ordered Hf0.25Ti0.75N in Cmmm (+2% (001) biaxial strain) was studied in PBEsol, where its mean atomic volume equals 10.1 Å^3/atom.

AgCu2In intermetallic in F-43m was studied in LDA, where its mean atomic volume equals 14.7 Å^3/atom.

Within PBEsol, wurtzite GaAs in P63mc is found to have a mean atomic volume of 22.7 Å^3/atom. In the lab, GaAs (F-43m) shows a volume of 22.59 Å³/atom (diffraction).

the nickel zirconium fluoride NiZrF6 in Fm-3m was studied in PBE, where its mean atomic volume equals 16.4 Å^3/atom.

ordered Sn0.5Si0.5O2 in P2_1 was studied in SevenNet-0 (machine-learned potential), where its mean atomic volume equals 19.1 Å^3/atom.

Within PBEsol, CaSO4 in F-43m (at a pressure of 1 GPa) is found to have a mean atomic volume of 24.8 Å^3/atom. In the lab, CaSO4 (Cmcm) at ambient pressure shows a volume of 12.73 Å³/atom (diffraction).

Within PET-OMAD-S (machine-learned potential), the cesium carbide CsC8 in Fddd is found to have a mean atomic volume of 13.9 Å^3/atom.

Hf2P3I3 in Pm (+2% (001) biaxial strain) was studied in rev-vdW-DF2, where its mean atomic volume equals 31.1 Å^3/atom.